## Lu2Si2O7 (C2/m), -3% biaxial strain in the (100) plane
DD-RSH-CAM+SOC results
calculated bandgap: 8.47 eV
expt.: unstrained Lu2Si2O7 (C2/m): optical gap = 7.15 eV (10 K, exciton peak in synchrotron VUV luminescence excitation)